With HSE06@PBE, we obtain for CdZn2O3 [R3, rhombohedral] (at 5 GPa) a computed direct band gap of 1.816 eV.

Calculations on La4Zr3O12 [R-3, rhombohedral] with DFT (PBEsol) yield a directional harmonic mean hole mass ⟨1/mh*⟩⁻¹ of 1.099 mₑ.

Calculations on Zr3SiO8 [P4/mmm] (on the lattice of Zr3TiO8) with DFT (PBE) yield a conduction-band effective mass of 0.29 mₑ.

Calculations on Cd4SSeTe2 [P3m1, trigonal] (+1.5% biaxial strain in the (0001) plane) with Stillinger-Weber (force field) yield an E(ε) − E(0) of 3.961 meV/atom and an average in-plane stress (tensile positive) of 1.401 GPa.

Calculations on LuRh3B [Pm-3m] with DFT (PBEsol) yield an average volume per atom of 14.1 Å³ per atom. In the lab, it shows a volume of 14.16 Å³/atom (diffraction).

With PBE+D3(BJ), we obtain for Nb2S3Se [P3m1, trigonal] a mass density of 5.138 g/cm^3, a nearest-neighbor distance averaged over all atoms of 2.488 angstrom, a cell length a of 3.335 angstrom, a c-axis length of 24.22 angstrom and a mean Nb-site bond distance (CN = 6) of 2.500 angstrom.

Calculations on Mn2Ag4GaSi [R-3m] with DFT (PBE) yield an average volume per atom of 16.4 Å³ per atom.

With SCAN, we obtain for Ti3Mo4 [C2/m, monoclinic] a computed band gap of 0.00 eV.